First-principles data

| crystal | symmetry | case | theory | remark | result | experimental value |
|---|---|---|---|---|---|---|
| Ba2ZnTeO6 | Fm-3m | - | r2SCAN meta-GGA | - | net magnetization 0.0 μB/atom | - |
| VOBr | R-3m, rhombohedral | - | r2SCAN+rVV10 | the magnetic order is undecided | net magnetization 0.7 μB/atom | - |
| CsFeVO4 | I-4 | - | r2SCAN meta-GGA | - | calculated density 3.54 g/cm3; decomposition energy ΔE_d (compound minus competing phases) 32 meV/atom; cohesive energy E_c 5.27 eV atom⁻¹; DOS at the Fermi level 0.45 per eV per atom | - |
| intermetallic MnFe2Al5 | I4/mmm, tetragonal | - | r2SCAN meta-GGA | - | calculated energy gap 0.0 eV | - |
| CdPO3F | R-3, rhombohedral | - | r2SCAN+rVV10 | - | ΔE_f -2.2 eV atom⁻¹ | - |
| Li2Mn3CrO8 (lithium manganese chromium oxide) | C2/m, monoclinic | - | r2SCAN meta-GGA | - | V/N 10 A^3/atom | - |
| LaB6 (lanthanum boride) | Pm-3m, cubic | - | r2SCAN meta-GGA | - | incompressibility 181 GPa | bulk modulus 163.2 GPa (single crystal, 300 K, from measured elastic constants, sound velocity) |
| BaB4O7 | C2 | - | DD-r2SCANH with spin-orbit coupling | - | excess of the smallest direct bandgap over the fundamental bandgap at the DD-r2SCANH level 0.14 eV | - |
| intermetallic GdPdSn | P-62m, hexagonal | - | DFT (PBE) | - | V/N 23 A^3/atom | GdPdSn (Pnma): volume 22.08 Å³/atom (diffraction) |
| Ni3S4 (nickel sulfide) | Fd-3m, cubic | - | DFT (PBEsol) | - | calculated energy gap 0.0 eV | - |
| SrCoRhSi2 (strontium cobalt rhodium silicide) | P4/nmm, tetragonal | no spin | r2SCAN meta-GGA | - | ΔE_f -0.7 eV atom⁻¹ | - |
| intermetallic Li2NdIn | Fm-3m, cubic | - | r2SCAN meta-GGA | 4f moments left out | net magnetization 0.0 μB/atom | - |
| MgZr(PO4)2·4H2O | P-1, triclinic | - | r2SCAN+rVV10 | - | calculated density 2.73 g/cm3; decomposition energy ΔE_d (compound minus competing phases) -10 meV/atom; cohesive energy E_c 4.87 eV atom⁻¹ | - |
| Cs2K3AgAs2 | R3m | - | DD-RSH-CAM with spin-orbit coupling | - | calculated energy gap 1.9 eV | - |
| PdGeF8 | C2/c, monoclinic | - | DFT (PBE) | - | calculated density 4.00 g/cm3; decomposition energy ΔE_d (compound minus competing phases) 36 meV/atom; cohesive energy E_c 3.40 eV atom⁻¹ | - |
| Li2ZnGeS4 | I-4, tetragonal | - | HSE06 hybrid DFT | - | ΔE_f -1.0 eV atom⁻¹ | - |
| Na2FeO3 (sodium iron oxide) | Cmc2_1, orthorhombic | - | r2SCAN+U | - | net magnetization 0.0 μB/atom | - |
| intermetallic SrCaAl2 | Amm2, orthorhombic | - | r2SCAN meta-GGA | - | net magnetization 0.0 μB/atom | - |
| antiperovskite Mn3ZnN | - | - | r2SCAN meta-GGA | - | ΔE_f -0.4 eV atom⁻¹ | - |
| NpCo2Si2 | I4/mmm | - | DFT (PBE) | - | net magnetization 0.0 μB/atom | - |
| GdBiSb4 (gadolinium bismuth antimonide) | P2_1/m, monoclinic | - | r2SCAN meta-GGA | - | ΔE_f -0.4 eV atom⁻¹ | - |
| Na2Li3AuS3 (sodium lithium gold sulfide) | Cccm, orthorhombic | - | DD-r2SCANH with spin-orbit coupling | - | calculated energy gap 4.0 eV | - |
| intermetallic Sc2HgAl | Fm-3m, cubic | - | r2SCAN meta-GGA | - | calculated density 6.40 g/cm3; decomposition energy ΔE_d (compound minus competing phases) 43 meV/atom; cohesive energy E_c 3.47 eV atom⁻¹; DOS at the Fermi level 0.78 per eV per atom | - |
| LaOBr | P4/nmm, tetragonal | - | DFT (PBE) | - | calculated density 5.26 g/cm3; decomposition energy ΔE_d (compound minus competing phases) -128 meV/atom; cohesive energy E_c 5.90 eV atom⁻¹ | density 6.11 g/cm³ (PbFCl type, X-ray density from lattice constants, X-ray diffraction) |
| Cd3BeS4 (cadmium beryllium sulfide) | I-42m, tetragonal | - | r2SCAN meta-GGA | - | r2SCAN electronic dielectric constant 5.44 | - |
| Sr2SnI6 (strontium tin iodide) | P-3m1, trigonal | - | r2SCAN+rVV10 | - | V/N 44 A^3/atom | - |
| CoVO4 (cobalt vanadium oxide) | I4/mmm, tetragonal | - | r2SCAN+U | - | calculated density 4.45 g/cm3; decomposition energy ΔE_d (compound minus competing phases) 211 meV/atom; DOS at the Fermi level 0.13 per eV per atom | - |
| K3AgAu2Sb2 (potassium silver gold antimonide) | C2/m, monoclinic | - | HSE06 hybrid DFT | - | calculated minimum direct band gap 1.40 eV | - |
| SrIrGeSb2 | I4mm, tetragonal | - | r2SCAN meta-GGA | - | net magnetization 0.0 μB/atom | - |
| SrBe2(PO4)2 | R3, rhombohedral | - | HSE06 hybrid DFT | - | calculated minimum direct band gap 6.53 eV | - |
| Tl3CrS4 (thallium chromium sulfide) | I-43m, cubic | - | r2SCAN meta-GGA | - | maximum on-site magnetic moment 1.27 μ_B; volume magnetization μ_0M 0.05 T; absolute value of the spin polarization at E_F 100 %; lowest energy among non-FM spin configurations, referenced to FM 2 meV per magnetic atom | - |
| TlAl2TeBr5 | P-1, triclinic | - | HSEsol | - | calculated minimum direct band gap 4.53 eV; calculated band gap in the presence of spin-orbit coupling 4.16 eV; calculated density 4.08 g/cm3; decomposition energy ΔE_d (compound minus competing phases) 15 meV/atom | - |